CoTiNi2Ge4 in Pm (+3% biaxial (100) strain at constant perpendicular cell length) was studied in DFT (PBEsol), where its ⟨d_NN⟩ equals 2.410 angstrom and its distance from cobalt to the closest atom in its first coordination shell equals 2.376 angstrom. ZrSi7C8 in Pm was studied in r2SCAN meta-GGA, where its harmonic mean of the directional hole effective masses equals 1.104 mₑ. Ti4AlN3 in P63/mmc ((0001) in-plane biaxial strain of +2%) was studied in DFT (PBEsol), where its mean atomic volume equals 11.4 A^3/atom. In experiments on unstrained Ti4AlN3 (P63/mmc), the volume is 11.33 Å³/atom (diffraction). Within DFT (PBEsol), monoclinic WP2 ((100) in-plane biaxial strain of -2%) is found to have a mean atomic volume of 14.1 A^3/atom. Experimentally, unstrained WP2 (C2/m) has a volume of 14.60 Å³/atom (diffraction). Within r2SCAN meta-GGA, Ga3As2Sb in P3m1 (constrained to the In3As2Sb lattice) is found to have a ⟨d_NN⟩ of 2.655 angstrom and an average distance from the Ga site to its 4 nearest neighbors of 2.713 angstrom. Within PET-MAD-S 1.6 (machine-learned potential), Nb3CN2 in C2/m (+1.2% strain applied along the [001] axis) is found to have a mean atomic volume of 11.1 A^3/atom. Within DFT (PBEsol), Sc2AsN in Cm is found to have an effective mass of electrons of 1.67 mₑ. LaYAl2O6 in R32 (under uniaxial strain of +3.6% in the [11-20] direction, other dimensions fixed) was studied in r2SCAN meta-GGA, where its static refractive index n(0) averaged over directions equals 2.036.